{"formula": "LiBaSbS3", "sg": "Pbam", "xc": "r²SCAN+rVV10", "heat of formation [eV/atom]": -1.41}
{"formula": "Li5OsO6", "sg": "C2/m, no. 12", "xc": "r²SCAN", "heat of formation [eV/atom]": -1.85}
{"formula": "Y2PdPt3Ge4", "sg": "P-4m2, no. 115", "xc": "r²SCAN", "heat of formation [eV/atom]": -0.93}
{"formula": "YCu", "sg": "Pm-3m, no. 221", "xc": "r²SCAN", "heat of formation [eV/atom]": -0.22, "experiment": "formation enthalpy -39 kJ/mol"}
{"formula": "Y8SnBi3Te4", "sg": "R-3m, no. 166", "xc": "r²SCAN+rVV10", "heat of formation [eV/atom]": -1.36}
{"formula": "Tl2FeIrO6", "sg": "R-3, no. 148", "xc": "r²SCAN+U", "heat of formation [eV/atom]": -1.03}
{"formula": "SrNiRhAl5", "sg": "Imm2, no. 44", "xc": "r²SCAN", "heat of formation [eV/atom]": -0.61}
{"formula": "Sc4InBiO", "sg": "Cmcm, no. 63", "xc": "r²SCAN", "heat of formation [eV/atom]": -1.31}
{"formula": "Y2I3", "sg": "C2/m", "xc": "r²SCAN+rVV10", "heat of formation [eV/atom]": -1.32}
{"formula": "MnTi3Te6", "sg": "R-3, no. 148", "xc": "r²SCAN", "heat of formation [eV/atom]": -0.79}
{"formula": "ordered In1.5Al0.5Cl3", "sg": "Cmc2_1, no. 36", "xc": "r²SCAN+rVV10", "heat of formation [eV/atom]": -1.33}
{"formula": "MgZnGe", "sg": "Pnma", "xc": "r²SCAN", "heat of formation [eV/atom]": -0.14}